First-principles data

GW (G0W0@PBE) gives Fe1 Nb1 Sb1 (F-43m, #216) a calculated E_gap of 0.29 eV. Measurements on it find a band gap of 0.51 eV (at an unstated temperature, from high-temperature transport measurements). PBEsol0 gives Ba2SnTiO6 (P4/mmm) a calculated E_gap of 3.97 eV. DFT (LDA) gives In2 S1 Te1 (Fmmm, #69) (uniaxial ε_[001] = +1.6%, ε_⊥ = 0) (remark: doubtful: the gap is so narrow that the bands may be crossed or inverted) a calculated E_gap of 0.04 eV. PBE+D3(BJ) gives GaAl3P2Sb2 (P-4m2) (+2% biaxial strain in the (001) plane) a calculated E_gap of 0.72 eV. HSE06@PBE predicts that ZnSiN2 (P3m1) has a calculated E_gap of 2.23 eV. DFT-PBEsol gives Ba2 O6 Pb1 Ti1 (Pmm2, #25) a calculated E_gap of 0.40 eV. DFT-PBEsol predicts that O3-NaCrO₂ (R-3m, #166) (external pressure of 5 GPa) has a calculated E_gap of 1.20 eV. PBE0@PBE predicts that C8 Ge1 Si7 (P3m1, #156) has a calculated E_gap of 3.55 eV.